Computed values

DFT (LDA) gives the (001) surface plane of baddeleyite-type hafnia (10.4 Å film) (remark: doubtful: the cells may differ in a second way, such as a distortion that only some of them made, so their differences needn't come from the stated change) an E<sub>vac</sub> − E<sub>CBM</sub> of 3.80 eV. In experiments on HfO2 (phase not stated), the electron affinity is 2.7 eV.
revPBE gives the (110) surface of zinc-blende BP in F-43m (14.4 Å film) a calculated smallest direct gap of 1.390 eV. In experiments on BP (F-43m), the smallest direct gap is 4.25 eV (film, photo- and electroreflectance).
MACE-MPA-0+D3(BJ) (machine-learned potential) predicts that a neutral missing Sc atom (v<sub>Sc</sub>) in O3-NaScO<sub>2</sub> (28-atom cell, from the pure elements) has an energy of formation of 13.42 eV.
rev-vdW-DF2 predicts that an ultrathin sheet of orthorhombic vanadium(III) oxychloride in Pmmn (2 layers) has an average distance from each atom to its closest neighbor of 2.083 angstrom, a thickness d from the bottommost to the topmost atom of 13.03 angstrom and an average interlayer spacing of 7.856 angstrom.